{"compound": "stishovite (silicon dioxide)", "system": "[110] axis strained uniaxially by -1.2%", "method": "DFT-PBE", "elastic strain energy [meV atom⁻¹]": 2.117, "stress along the uniaxial loading direction (positive for tension) [GPa]": -6.540}
{"compound": "ScTaO4 (scandium orthotantalate)", "space_group": "P2_1/c, no. 14", "method": "optB88-vdW", "harmonic average of the effective mass of holes over crystal directions [m_0]": 1.948}
{"compound": "NiO (nickel monoxide)", "space_group": "R-3m, no. 166", "system": "[11-20] axis strained uniaxially by +1.5%", "observed": "unstrained NiO (low-temperature rhombohedral, R-3m): a = 2.954, c = 7.236 Å; unstrained NiO (trigonal, R-3m): density 6.79 g/cm³ (296 K, X-ray density)", "method": "DFT-PBEsol", "c-axis length [Å]": 7.044, "volumetric mass density [g/cc]": 7.068, "average nearest-neighbor distance [Å]": 2.056, "minimum first-shell distance around Ni [Å]": 2.056, "longest Ni–neighbour distance in the first coordination sphere [Å]": 2.067, "avg. transverse strain εT [%]": -0.562}
{"compound": "Li2C3", "space_group": "C2/m, no. 12", "system": "at the lattice parameters of Li2N3", "method": "rev-vdW-DF2", "D(E) averaged from about 0.2 eV below to about 0.2 eV above EF [states/eV per atom]": 0.195}
{"compound": "MnFeB8", "space_group": "P2/m", "system": "+2.25% shear strain between [100] and [010]", "method": "DFT (r2SCAN)", "magnetization M [μB per atom]": 0.05}
{"compound": "InAl3Sb4", "space_group": "Pmm2", "system": "on the lattice of GaAl3Sb4", "method": "DFT (r2SCAN)", "D(E) averaged from about 0.2 eV below to about 0.2 eV above EF [states/eV per atom]": 0.587}
{"compound": "ordered WSe1.5S0.5", "system": "2D form", "method": "DFT-PBE", "remark": "doubtful", "electron effective mass m* [m_0]": 0.46}
{"compound": "GaYN2", "space_group": "P3m1, no. 156", "system": "biaxially strained by +2.4% in the (0001) plane", "method": "DFT-PBEsol", "out-of-plane strain normal to (0001) [%]": -3.039}
{"compound": "InKS2", "space_group": "R-3m, no. 166", "system": "biaxially strained by +1.5% in the (0001) plane", "method": "GW (G0W0 from PBEsol)", "calculated smallest direct gap [eV]": 3.086}
{"compound": "rock-salt strontium monoselenide", "space_group": "Fm-3m, no. 225", "observed": "zone-centre TO phonon 141 cm⁻¹", "method": "MACE-MPA-0 (machine-learned potential)", "remark": "without LO-TO splitting", "ω_max(Γ) [cm-1]": 128}
{"compound": "Mo2WTa2", "space_group": "Fmmm, no. 69", "system": "biaxially strained by +1.5% in the (001) plane", "method": "EAM (force field)", "elastic strain energy [meV atom⁻¹]": 8.946, "avg. in-plane stress (+ = tension) [GPa]": 5.622}
{"compound": "In2GeSiO7", "space_group": "Cm, no. 8", "system": "biaxially strained by -2% in the (001) plane", "method": "DFT-PBEsol", "lattice parameter a [Å]": 6.389, "b lattice parameter [Å]": 8.627, "c-axis length [Å]": 4.954, "volumetric mass density [g/cc]": 5.471, "average nearest-neighbor distance [Å]": 1.771, "minimum first-shell distance around In [Å]": 2.069}
{"compound": "Sr3CuFe2O6", "space_group": "P4/mmm", "system": "+1.6% biaxial strain in the (001) plane", "method": "PET-OMat-S (machine-learned potential)", "volume per atom [Å3/atom]": 14.4}
{"compound": "zincite (zinc(II) oxide)", "system": "under biaxial strain of +1.5% in the (0001) plane, other dimensions fixed", "observed": "unstrained ZnO (P63mc): band gap 3.37 eV (powder, 10 K, photoluminescence)", "method": "HSE06@PBE", "calculated smallest direct gap [eV]": 2.384}
{"compound": "NiCoHf2Si2", "space_group": "R3m, no. 160", "method": "revTPSS", "D(E) averaged from about 0.2 eV below to about 0.2 eV above EF [states/eV per atom]": 1.052, "spin polarization near EF [%]": -34.32, "largest atomic spin magnetic moment [Bohr magnetons]": 0.468}
{"compound": "VTa4TiC4", "space_group": "C2/m, no. 12", "method": "PET-OMat-S (machine-learned potential)", "volume per atom [Å3/atom]": 12.3}
{"compound": "ZnSnO2", "space_group": "P2_1/m, no. 11", "method": "PBE+D3(BJ)", "remark": "without LO-TO splitting", "ω_max(Γ) [cm-1]": 570}
{"compound": "K2NaNb3S9", "space_group": "P3m1", "method": "MACE-MPA-0+D3(BJ) (machine-learned potential)", "remark": "without LO-TO splitting", "ω_max(Γ) [cm-1]": 468}
{"compound": "K3P (tripotassium phosphide)", "space_group": "P6_3/mmc, no. 194", "method": "DFT-PBE", "K0 [GPa]": 14}
{"compound": "GaIn2PAs2", "space_group": "Imm2, no. 44", "method": "vdW-DF-C09", "lowest ω_opt(Γ) (< 0 if imaginary) [cm-1]": 46.76}
{"compound": "ordered GaSe0.5S0.5", "space_group": "P-6m2, no. 187", "method": "PBE+D4", "calculated band-gap energy [eV]": 1.09}
{"compound": "ordered Sn0.2Si0.8C", "space_group": "Imm2, no. 44", "system": "at a pressure of 4 GPa", "method": "CHGNet 0.3.0 (machine-learned potential)", "volume per atom [Å3/atom]": 11.2}
{"compound": "SrInH3", "space_group": "Pm-3m, no. 221", "method": "PET-OMat-S (machine-learned potential)", "remark": "without LO-TO splitting", "ω_max(Γ) [cm-1]": 294}
{"compound": "VSnSe4", "space_group": "P-3m1", "method": "LDA (VWN)", "D(E) averaged from about 0.2 eV below to about 0.2 eV above EF [states/eV per atom]": 0.457, "spin polarization near EF [%]": 62.66, "largest atomic spin magnetic moment [Bohr magnetons]": 1.172}
{"compound": "face-centered cubic platinum", "method": "LAK", "total DOS at the Fermi energy [states/eV per atom]": 2.057, "mean carrier speed at the Fermi energy [10⁵ m/s]": 3.857}
{"compound": "SrGa2 (strontium digallide)", "space_group": "P6/mmm, no. 191", "system": "[1-100] axis strained uniaxially by +0.8%", "method": "DFT-PBEsol", "lowest ω_opt(Γ) (< 0 if imaginary) [cm-1]": 70.86}
{"compound": "NaLaTi2O6 (sodium lanthanum titanate)", "space_group": "Imm2, no. 44", "method": "DFT-PBE", "calculated band-gap energy [eV]": 2.07}
{"compound": "HfZrO4", "space_group": "Pc", "system": "-2.4% uniaxial strain along [001]", "method": "DFT-PBEsol", "lattice parameter a [Å]": 5.081, "b lattice parameter [Å]": 5.075, "c-axis length [Å]": 5.114, "volumetric mass density [g/cc]": 8.404, "average nearest-neighbor distance [Å]": 2.065, "minimum first-shell distance around O [Å]": 2.035}
{"compound": "Eu3InO", "space_group": "Pm-3m", "method": "SevenNet-0 (machine-learned potential)", "volume per atom [Å3/atom]": 25.8}
{"compound": "Zr2TiMoS8", "space_group": "P2/m", "system": "on the lattice of Zr2TiMoSe8", "method": "rev-vdW-DF2", "average nearest-neighbor distance [Å]": 2.489, "average of the 3 shortest interatomic distances from the S site [Å]": 2.523}
{"compound": "ReWO6", "space_group": "P4/mmm, no. 123", "system": "[001] axis strained uniaxially by +1%", "method": "DFT-PBEsol", "volume per atom [Å3/atom]": 13.7}
{"compound": "NaLiAsPN4", "space_group": "I-4", "system": "-1.5% uniaxial strain along [001]", "method": "DFT-PBEsol", "volume per atom [Å3/atom]": 10.9}